Computed values

crystal & space group & system & method & remark & result & measured \\
\hline
ordered Sn0.1Si0.9 & #119 & with the lattice vectors of GeSi9 & DFT (PBE) & - & elastic tensor component C33 154.4 GPa; elastic tensor component C44 67.26 GPa & - \\
TiTaAl4 & Amm2 & -2% uniaxial strain along [010] & DFT (PBEsol) & - & density of states within about 0.2 eV of the Fermi energy 0.423 states/eV per atom; strain energy Es 3.533 meV per atom; uniaxial tensile stress (negative in compression) -3.548 GPa & - \\
cubic lead titanate & - & optimization started from an orthorhombic Pmmm cell & DFT (PBE) & - & volume per atom 12.5 A^3/atom & PbTiO3 (P4mm): volume 12.66 Å³/atom (90 K, diffraction) \\
SnHfSeS3 & - & two-dimensional structure & r2SCAN meta-GGA & - & electron affinity χ 6.24 eV & - \\
LaTbTe6 & - & two-dimensional structure & r2SCAN meta-GGA & - & density of states within about 0.2 eV of the Fermi energy 0.227 states/eV per atom; spin polarization near EF -11.70 %; maximum site-projected spin moment 5.969 μB & - \\
Ba3B2P4 & P212121 & - & DFT (PBEsol) & - & formation energy from the elements -0.69 eV/atom & - \\
Sc2GeHfO7 & #8 & - & MACE-MPA-0 (machine-learned potential) & without LO-TO splitting & highest phonon wavenumber at q = 0 (without LO–TO splitting) 888 cm^-1 & - \\
B2 RuSc & - & -1.5% (001) biaxial strain & DFT (PBE) & - & lowest Γ-point phonon frequency excluding acoustic modes (imaginary reported as negative) 215.2 cm^-1 & - \\
B6N5P & #155 & - & rVV10 & - & elastic tensor component C13 -0.66 GPa; elastic tensor component C33 32.68 GPa; elastic tensor component C44 1.84 GPa; ν_VRH 0.245 & - \\
Ag3Co3Fe2 & #99 & +1.5% uniaxial deformation along [001] & DFT-LDA & - & density of states within about 0.2 eV of the Fermi energy 0.791 states/eV per atom; maximum site-projected spin moment 2.733 μB; strain energy Es 0.700 meV per atom; uniaxial tensile stress (negative in compression) 1.331 GPa & - \\
AlGaCu & #166 & - & DFT (PBEsol) & - & mass density 5.623 g cm⁻³; avg. NN distance rNN 2.480 Å; lattice parameter a 4.063 Å; unit-cell edge length c 19.86 Å; average of the 8 shortest interatomic distances from the Cu site 2.486 Å & - \\
InGa2Al2Sb5 & Imm2 & -1% biaxial strain in the (100) plane & PBE+D3(BJ) & - & computed min. direct gap 0.371 eV & - \\